Computed values

hybrid DFT (HSE06) predicts that CuBi2MnO6 (C2/m) (remark: not the ground state) has an average volume per atom of 12.2 Å³/atom.

DFT (r2SCAN) gives Y2AlSi2 (C2/m) an average volume per atom of 20.4 Å³/atom. In the lab, Y2AlSi2 (Immm) shows a volume of 20.17 Å³/atom (diffraction).

r2SCAN+rVV10 predicts that TiTeSe (Cm, No. 8) has an average volume per atom of 25.1 Å³/atom.

DFT (r2SCAN) predicts that Al$_{2}$In$_{3}$P$_{3}$As$_{2}$ (R3m, No. 160) (1.5 GPa) has an average volume per atom of 24.1 Å³/atom.

DFT (r2SCAN) predicts that PbGe (P3m1, No. 156) has an average volume per atom of 31.9 Å³/atom.

EAM (force field) predicts that Ta2W7 (P-3m1) has an average volume per atom of 16.2 Å³/atom.

GFN1-xTB (tight binding) predicts that MoNb$_{3}$S$_{8}$ (R3m, No. 160) (-3% biaxial strain parallel to (0001)) (remark: doubtful: it relaxed to a cell whose proportions differ from the given one's by over 8%) has an average volume per atom of 15.3 Å³/atom.

DFT (r2SCAN) gives YScZr (I4mm) an average volume per atom of 26.7 Å³/atom.

HSE12s gives Ga$_{2}$AuLa (R-3m, No. 166) an average volume per atom of 22.4 Å³/atom.

r2SCAN+rVV10 gives Hf$_{3}$SSe$_{3}$Te$_{2}$ (P3m1, No. 156) an average volume per atom of 26.5 Å³/atom.

MACE-MPA-0 (machine-learned potential) gives Al$_{6}$CuSi$_{2}$ (P-62m, No. 189) an average volume per atom of 15.8 Å³/atom.

hybrid DFT (HSE06) predicts that V$_{3}$TiC$_{2}$P$_{2}$ (P3m1, No. 156) has an average volume per atom of 11.1 Å³/atom.

hybrid DFT (HSE06) predicts that Zn$_{2}$Hg$_{2}$BeSe$_{5}$ (I-4m2, No. 119) (+2.4% axial strain in the [100] direction) has an average volume per atom of 24.3 Å³/atom.

DFT (r2SCAN) predicts that Ac1 Ba1 I1 O2 (I4mm, No. 107) has an average volume per atom of 27.4 Å³/atom.

HSEsol gives GaSr$_{2}$Si (Amm2, No. 38) an average volume per atom of 28.7 Å³/atom.

DFT (r2SCAN) predicts that Mg2Cd3Te5 (R-3m) has an average volume per atom of 27.5 Å³/atom.

DFT (r2SCAN) predicts that PtSrO$_{3}$ (P6$_{3}$mc, No. 186) has an average volume per atom of 14.5 Å³/atom.

DFT-PBEsol predicts that rhombohedral BiBa$_{2}$SbO$_{6}$ (+1% biaxial strain parallel to (0001)) has an average volume per atom of 15.7 Å³/atom. As measured, unstrained BiBa2SbO6 (R-3) has a volume of 15.66 Å³/atom (diffraction).

SevenNet-0+D3(BJ) (machine-learned potential) predicts that luzonite-type Ga$_{0.75}$Al$_{0.25}$As has an average volume per atom of 22.9 Å³/atom.

GFN1-xTB (tight binding) predicts that Al$_{3}$InAs$_{3}$P (P3m1, No. 156) has an average volume per atom of 22.7 Å³/atom.

DFT-PBEsol predicts that Sc$_{2}$S$_{3}$ (R-3, No. 148) (1 GPa) has an average volume per atom of 20.7 Å³/atom.

HSEsol gives TaS (P6$_{3}$/mmc, No. 194) an average volume per atom of 14.8 Å³/atom.

MS1 gives ZrCaF$_{6}$ (Cmme, No. 67) an average volume per atom of 13.1 Å³/atom.

DFT-PBEsol predicts that Ca$_{2}$Br$_{3}$F (Pn-3m, No. 224) has an average volume per atom of 25.9 Å³/atom.

PET-OMat-S+D3(BJ) (machine-learned potential) gives In2Ga3P4As (Imm2) an average volume per atom of 22.7 Å³/atom.

DFT (r2SCAN) gives Cu$_{2}$GeS$_{2}$Se (Imm2, No. 44) an average volume per atom of 19.3 Å³/atom.

BLYP predicts that Sn$_{2}$AgIn$_{2}$ (P3m1, No. 156) has an average volume per atom of 30.8 Å³/atom.

DFT (LDA) predicts that ordered SrS$_{0.5}$Se$_{0.5}$ (R3m, No. 160) has an average volume per atom of 27.7 Å³/atom.

DFT-PBEsol predicts that SnMg$_{2}$GeN$_{4}$ (Pmn2$_{1}$, No. 31) (-1.5% axial strain in the [100] direction) has an average volume per atom of 12.7 Å³/atom.

hybrid DFT (HSE06) predicts that K$_2$ZnSe$_2$ (Immm) has an average volume per atom of 28.8 Å³/atom.

optB86b-vdW predicts that InPO$_{2}$ (R-3m, No. 166) has an average volume per atom of 14.1 Å³/atom.

revTPSS gives GaAlNaLiS$_{4}$ (I-4, No. 82) an average volume per atom of 21.7 Å³/atom.